Simulation summary

According to DFT (PBEsol), orthorhombic W₂MoC₂Si in No. 38 has a lowest zone-center optical phonon frequency (negative if imaginary) of 93.69 cm⁻¹. According to PBEsol+D3(BJ), NaCl-type strontium monoxide has a V/N of 16.5 Å^3/atom. In the lab, SrO (Fm-3m) shows a volume of 17.19 Å³/atom (298 K, diffraction). According to DFT-LDA, defect chalcopyrite CdAl2Se4 in I-4 (remark: doubtful: it includes the strain energy of another functional's geometry) has a heat of formation of -0.76 eV/atom. At the r2SCAN meta-GGA level, monoclinic Ta₂NbN₃ in No. 8 shows a lattice parameter a of 7.693 Å, a b of 2.941 Å, a unit-cell parameter c of 5.854 Å, a D_calc of 12.73 g/cm3, an average nearest-neighbor distance of 2.219 Å and an interaxial angle β in the conventional cell of 102.0 degrees. At the r2SCAN meta-GGA level, Sr2ZnTe2F2 in P-4m2 (+2.4% biaxial strain in the (100) plane) shows a lowest zone-center optical phonon frequency (negative if imaginary) of 60.60 cm⁻¹, a one-third of the trace of the high-frequency dielectric tensor of 5.125 and a n∞ (orientational average) of 2.264. At the HSE06 hybrid DFT level, tetragonal Tl₂SnTe in No. 122 shows a calculated bandgap energy of 0.00 eV. At the DFT (PBEsol) level, orthorhombic ordered HgSe₀.₇₅S₀.₂₅ in No. 38 (-4.5% [010] uniaxial strain, lateral dimensions fixed) shows an energy relative to the unstrained structure of 12.14 meV/atom and a uniaxial tensile stress (negative in compression) of -2.973 GPa. According to MS0, trigonal BaHfAs₂O₈ in No. 147 has a V/N of 15.8 Å^3/atom. According to DFT (PBEsol), hexagonal Ba₂CaCl₆ in No. 189 has a heat of formation of -2.57 eV/atom. At the r2SCAN meta-GGA level, orthorhombic Sr₂Au₄ZnGaIn₂ in No. 21 shows an elastic Debye temperature θD of 138.0 K. At the DFT (PBEsol) level, monoclinic Na₂YScSe₄ in No. 10 shows a one-third of the trace of the high-frequency dielectric tensor of 6.769 and a n∞ (orientational average) of 2.602. According to DFT (PBEsol), Ca4N2HCl in R-3m (remark: without LO-TO splitting) has a maximum zone-center phonon frequency (no LO-TO splitting) of 806 cm⁻¹.